- BN (F-43m), -1.2% uniaxial strain along [110]: r2SCAN meta-GGA (remark: without LO-TO splitting) highest-frequency Γ mode without LO–TO splitting 1074 cm^-1; vs expt.: unstrained BN (zinc blende (cubic), F-43m): highest zone-centre phonon 1056 cm⁻¹ (Raman scattering)
- CuAu-ordered AgInSe2 (P-4m2): WC (remark: without LO-TO splitting) highest-frequency Γ mode without LO–TO splitting 205 cm^-1; vs expt.: AgInSe2 (I-42d): highest zone-centre phonon 219 cm⁻¹ (single crystal, polarised far-infrared reflectivity at room temperature)
- Cu2LiNaSe2 (Immm): GGA-PBEsol (remark: without LO-TO splitting) highest-frequency Γ mode without LO–TO splitting 335 cm^-1
- β-N4Si3, +0.75% axial strain in the [0001] direction: PET-OMAD-S+D3(BJ) (machine-learned potential) (remark: without LO-TO splitting) highest-frequency Γ mode without LO–TO splitting 1035 cm^-1; vs expt.: unstrained N4Si3 (P63/m): highest zone-centre phonon 1047 cm⁻¹ (Raman)
- BiSc3Se2Te4, 2D sheet: GGA-PBE (remark: without LO-TO splitting) highest-frequency Γ mode without LO–TO splitting 247 cm^-1
- antifluorite Mg2Sn (Fm-3m): optB86b-vdW (remark: without LO-TO splitting) highest-frequency Γ mode without LO–TO splitting 214 cm^-1; vs expt.: highest zone-centre phonon 221 cm⁻¹ (antifluorite, ceramic, 300 K, Raman spectroscopy)
- calcite-type BO3V: PET-OMat-S (machine-learned potential) (remark: without LO-TO splitting) highest-frequency Γ mode without LO–TO splitting 1182 cm^-1
- FeMn3 (Pm-3m): r2SCAN meta-GGA (remark: doubtful; without LO-TO splitting) highest-frequency Γ mode without LO–TO splitting 208 cm^-1
- Mg2PdZn (P4/mmm), +1% uniaxial strain along [001]: revPBE (remark: without LO-TO splitting) highest-frequency Γ mode without LO–TO splitting 264 cm^-1
- CGeNb2 (P63/mmc), keeping the Nb2CIn lattice: r2SCAN meta-GGA (remark: without LO-TO splitting) highest-frequency Γ mode without LO–TO splitting 594 cm^-1
- Au2Pb (Fd-3m), +2% (001) biaxial strain: r2SCAN meta-GGA (remark: without LO-TO splitting) highest-frequency Γ mode without LO–TO splitting 169 cm^-1
- tetragonal PbTiO3 (P4mm), +1.6% uniaxial strain along [110]: PET-OMat-S+D3(BJ) (machine-learned potential) (remark: without LO-TO splitting) highest-frequency Γ mode without LO–TO splitting 641 cm^-1; vs expt.: unstrained PbTiO3 (tetragonal, P4mm): highest zone-centre phonon 794 cm⁻¹ (single crystal, A1(LO3) mode, Raman)
- cubic NZr: vdW-DF2 (remark: without LO-TO splitting) highest-frequency Γ mode without LO–TO splitting 427 cm^-1
- CdKSb (P4/nmm), +1.5% axial strain in the [110] direction: SevenNet-0+D3(BJ) (machine-learned potential) (remark: without LO-TO splitting) highest-frequency Γ mode without LO–TO splitting 130 cm^-1
- O2Ti-II (Pbcn), +1.6% uniaxial deformation along [001], cell otherwise fixed: Buckingham (force field) (remark: without LO-TO splitting) highest-frequency Γ mode without LO–TO splitting 827 cm^-1; vs expt.: unstrained O2Ti (rutile, P42/mnm): highest zone-centre phonon 826 cm⁻¹ (single crystal, B2g mode)
- trigonal Te (P3121), +2% (0001) biaxial strain: CHGNet 0.3.0 (machine-learned potential) (remark: doubtful: it relaxed to a cell whose proportions differ from the given one's by over 8%; without LO-TO splitting) highest-frequency Γ mode without LO–TO splitting 138 cm^-1; vs expt.: unstrained Te (P3221): highest zone-centre phonon 141 cm⁻¹ (Raman at room temperature)